DFT results

MnCsBr₃ (P6₃/mmc), ε_biax = -2% in the (0001) plane by PBEsol (remark: not the ground state) -> conduction-band effective mass 1.28 m_e
TaTlO₄ (P2/c) by vdW-DF3-opt2 -> conduction-band effective mass 0.61 m_e
C12H32N2S9 (C2) by HSE06+D3(BJ) (remark: doubtful) -> conduction-band effective mass 4.13 m_e
HgMg2S2Se (R3m) by PBEsol -> conduction-band effective mass 0.11 m_e
NbScSrBaO₆ (R3) by HSE06 (remark: doubtful: two programs disagree under PBEsol) -> conduction-band effective mass 0.66 m_e
SnBa₂O₂Te₂ (P2₁/m) by LAK -> conduction-band effective mass 0.57 m_e
POBr₃ (Pmn2₁), constrained to the POCl₃ lattice by r²SCAN+D4 -> conduction-band effective mass 1.50 m_e
Mg6SSeTe4 (P3m1), +2.25% shear strain between [0001] and [11-20] by PBEsol -> conduction-band effective mass 0.23 m_e
VAg₂PO₆ (C2/m), ε_biax = +2% in the (100) plane by HLE17 (remark: doubtful) -> conduction-band effective mass 5.42 m_e
IrKSe₂ (P3̄m1) by mBJ -> conduction-band effective mass 0.48 m_e
Mn₂BeMgTe₄ (Cm), uniaxially strained by +3% along [010] by HSE06 -> conduction-band effective mass 0.72 m_e
SiSn (I4̄), ε_biax = +0.8% in the (001) plane by GLLB-SC (remark: doubtful) -> conduction-band effective mass 0.28 m_e
GaAgS₂ (R3̄m) by PBEsol+D3 (remark: doubtful) -> conduction-band effective mass 0.32 m_e
Bi₂Sr₂BaO₆ (I4/mmm) by PBEsol -> conduction-band effective mass 0.58 m_e
AlGaSe₃ (Cmc2₁), uniaxially strained by +2% along [001], zero transverse strain by r²SCAN+D3(BJ) -> conduction-band effective mass 0.19 m_e
Al₂IBr (C2/m), constrained to the Ga₂IBr lattice by rev-vdW-DF2 (remark: doubtful: the gap is so narrow that the bands may be inverted) -> conduction-band effective mass 0.52 m_e
Rb2AuBr7 (I4/mmm) by HSE06 -> conduction-band effective mass 0.46 m_e
Al₇P₄As₃ (R3m) by r2SCAN -> conduction-band effective mass 0.33 m_e
NbTaN₂ (Pc) by PBEsol (remark: doubtful) -> conduction-band effective mass 0.50 m_e
BaKP (F4̄3m), ε_biax = -1.2% in the (110) plane by HSE06 -> conduction-band effective mass 0.27 m_e
BiAlRbH (P3m1) by LDA -> conduction-band effective mass 0.06 m_e
Ga2AlB2N5 (Imm2) by TM (remark: doubtful) -> conduction-band effective mass 0.44 m_e
C₂₂H₁₀Cl₄N₂ (P1̄), 1 GPa by SOGGA -> conduction-band effective mass 1.79 m_e
CuAu-ordered GaInP₂ (P4̄m2), biaxially strained by +2.4% in the (001) plane, cell otherwise fixed by PBEsol -> conduction-band effective mass 0.06 m_e; vs measured: GaInP2 (alloy, F-43m): electron mass 0.092 m_e (film, optically detected cyclotron resonance)
NaHfPO5 (C2/c) by PBEsol -> conduction-band effective mass 0.86 m_e
NaHgSe (C2/m) by r2SCAN -> conduction-band effective mass 0.36 m_e
C2HgN2Te2 (C2/m) by LDA -> conduction-band effective mass 0.53 m_e
MnCs₂F₆ (P3̄m1) by r2SCAN -> conduction-band effective mass 5.09 m_e
Al₆InP₇ (R3m) by TASK -> conduction-band effective mass 0.33 m_e
CsSnF3 (R3c) by PBEsol (remark: doubtful) -> conduction-band effective mass 1.03 m_e
Xe (P63/mmc), at 3 GPa by r²SCAN+D3(BJ) -> conduction-band effective mass 0.32 m_e
SrPb₄Te₅ (R3̄m), ε_biax = +0.8% in the (0001) plane by PBEsol -> conduction-band effective mass 0.16 m_e